DFT results

ZrTi7N4 (010) surface (Amm2), 10.5 Å thick film by r2SCAN -> WF 3.61 eV
IrCo2 (C2/c) by PBE -> calculated Eg 0.00 eV
niobium monohydride (I4/mmm) by PBEsol -> cell length a 3.159 angstrom, c-axis lattice parameter 3.922 angstrom, ρ_calc 7.970 g/cc, nearest-neighbor distance averaged over all atoms 1.961 angstrom, shortest interatomic contact 1.961 angstrom [observed: NbH (phase not stated): density = 7.6 g/cm³]
ScInAl2N4 (I-4), Zr substituting for Sc, 1 in 4 by PBEsol -> cell length a 4.703 angstrom, c-axis lattice parameter 9.104 angstrom, average distance from the impurity site to the 4 nearest atoms 2.083 angstrom, change in average atomic volume 1.140 %
γ-TiCu (P4/nmm) by PW91 -> calculated Eg 0.00 eV
PdIr (10-11) surface (R-3m), 9.4 Å thick film by RPBE -> WF 4.76 eV
Mg2GeSnN4 (Pc) by MACE-MPA-0 (machine-learned potential) -> volume 13.3 Å^3/atom
In6TeSe3S2, two-dimensional crystal by r2SCAN+D4 (remark: doubtful) -> ionization potential (IP) 6.23 eV
WS2 (P63/mmc), sheet, 3 layers by PBE+SOC -> EA 4.06 eV [observed: WS2 (R3m): electron affinity = 3.62 eV (film, 1 layer, inverse photoemission with UPS)]
In2SeS (R3m) by HSE06@PBE -> calculated minimum vertical band gap 1.109 eV
GeSi3C (010) surface (Cm), 5.3 Å thick film by PBE -> DOS within ~0.2 eV of EF 0.250 states/eV per atom
SnSb2S2Te2, neutral S-on-Te antisite (STe) (next to 3 Sb) in a sheet, supercell of 28 atoms at an in-plane biaxial strain of -0.5%, chemical potentials of the pure elements by r2SCAN (remark: doubtful: it includes the strain energy of another functional's geometry) -> formation energy E_f -0.20 eV
Ge2SiC3 (Cm), neutral Si-on-C antisite (SiC) (site 3 of 3), 36-atom host supercell, chemical potentials taken from the elemental phases by PBE+D3(BJ) (remark: doubtful: it includes the strain energy of another functional's geometry) -> formation energy E_f 0.89 eV
Mn3FeCo4P4 (Pm) by SevenNet-l3i5 (machine-learned potential) -> volume 11.2 Å^3/atom
cuprous chromite (C2/m), neutral missing Cu atom (VCu), periodic cell with 32 atoms by vdW-DF-cx (remark: doubtful: the moment doesn't fit the electron count, so bands are partly filled on this k-mesh) -> total magnetization of the cell 0.873 μ_B, maximum local spin moment 2.573 μ_B
carbon (R-3m), two-dimensional crystal, 2 ML by rev-vdW-DF2 -> energy of cleavage 0.39 J/m^2